| Crystal | Space group | System | Theory | Result | experimental value |
|---|---|---|---|---|---|
| cubic NbC | - | at 4.5 GPa | PET-MAD-S 1.6 (machine-learned potential) | volume 11.1 Å³ per atom | NbC (Fm-3m) at ambient pressure: volume 11.16 Å³/atom (diffraction) |
| chalcopyrite CuInSe₂ | - | at 2 GPa | SevenNet-l3i5+D3(BJ) (machine-learned potential) | volume 23.7 Å³ per atom | CuInSe2 (I-42d) at ambient pressure: volume 24.29 Å³/atom (diffraction) |
| K₂EuIn₇ | Cmcm, #63 | - | PBE+U | max. atomic spin moment ms 6.760 Bohr magnetons | - |
| HfSSe | - | 2D sheet | DFT-r2SCAN | VBM depth below vacuum 6.15 eV | - |